Calculated properties

When NbO(AsO₄) in P4/nmm is calculated with HSE06, the calculated band gap is 5.12 eV.

When Sb2AsS2 in C2/m is calculated with phonons at Γ and the response to a field (r2SCAN+rVV10), the static permittivity, as AMSET was given it is 87.0 and the polar phonon's effective energy is 21 meV.

When MnAu₂GeS₄ in I4̄ is calculated with r²SCAN, the density is 6.23 g/cm³, the energy above competing phases is 135 meV/atom and the cohesive energy is 3.56 eV/atom.

We ran r²SCAN on Mg₂(BO₃)F in Pnma and found that its bulk modulus is 132 GPa.

We ran r2SCAN+rVV10 on ZnTeO₄ in P2/c and found that its volume is 11.0 Å³/atom.

When H-LaBO₃ is calculated with r²SCAN, the volume is 12.8 Å³/atom. In the lab, it shows a volume of 12.86 Å³/atom (diffraction).

We ran r²SCAN on Sc2InC in P63/mmc and found that its spin polarisation of the current, negative for the minority spin is 0.00 %, its lowest plasma frequency of any direction is 0.62 eV, its highest plasma frequency of any direction is 4.92 eV, its resistivity times mean free path is 25.8 10⁻¹⁶ Ω m², its resistivity times mean free path, along the best axis is 17.5 10⁻¹⁶ Ω m² and its resistivity times mean free path, along the worst axis is 548.2 10⁻¹⁶ Ω m².

We ran AMSET without the carriers' screening of phonons (r2SCAN's bands fitted to HSE06's, with spin-orbit coupling) on MgSnP2 in I-42d and found that its mobility of holes at 900 K by AMSET is 17 cm²/(V s), its peak power factor with holes at 900 K by AMSET is 32.0 μW/(cm K²), its Seebeck coefficient with 10¹⁹ holes per cm³ at 900 K by AMSET is 508 μV/K, its peak figure of merit with holes at 900 K for an assumed lattice is 1.40, its mobility of holes at 900 K by AMSET along the second-best axis is 16 cm²/(V s) and its rate at which polar phonons scatter holes in the pure crystal at 900 K is 122.6 per ps.

When MgBe₂Te₃ in Cc is calculated with strained cells' levels (r2SCAN, without spin-orbit coupling), the electrons' deformation potential is 1.6 eV.

When ordered Ba₀.₅Sr₀.₅O₂ in C2/m is calculated with HSE06, the calculated least direct gap is 4.35 eV.

We ran phonons alone in r2SCAN, at 300 K on MgHf₃N₄ in Pm3̄m and found that its mean free path of electrons at 300 K in r2SCAN is 8.1 nm.

When the (210) surface of TaCoB2 in Pnma (no spin) is calculated with r²SCAN, the work function is 4.75 eV.

When orthorhombic GdFeO₃ is calculated with r2SCAN+U, the energy of formation is -2.81 eV/atom. As measured, it has a formation enthalpy of -1360 kJ/mol (298.15 K, solid-state electrochemical cells and DSC).

When the (101) surface of V3Cr2B6 in Cmmm (no spin) is calculated with PBEsol, the work function is 4.85 eV.

When MgGa₂SiN₄ in Pmn2₁ (temperature: 300) is calculated with Boltzmann equation in PET-MAD, on a structure that the potential relaxed and DFT didn't, the share of the lattice thermal conductivity that is tunnelling between modes at 300 K by the Boltzmann equation in a learned potential is 0.23 %, the share of the heat-carrying phonons' scattering that is by four-phonon collisions at 300 K by the Boltzmann equation in a learned potential is 1.9 %, the free path beyond which half of the heat is carried at 300 K by the Boltzmann equation in a learned potential is 350.0 nm, the lattice thermal conductivity along a at 300 K by the Boltzmann equation in a learned potential is 77.90 W/(m K), the lattice thermal conductivity along b at 300 K by the Boltzmann equation in a learned potential is 69.99 W/(m K) and the lattice thermal conductivity along c at 300 K by the Boltzmann equation in a learned potential is 66.29 W/(m K).

When Sc4Bi3Se in Cmmm is calculated with r2SCAN, for the best-conducting or the mean polarisation (remark: above a zero of ε1 at 0.69 eV that is too damped to count), the energy of the lowest plasmon for the best-conducting or the mean polarisation is 15.72 eV.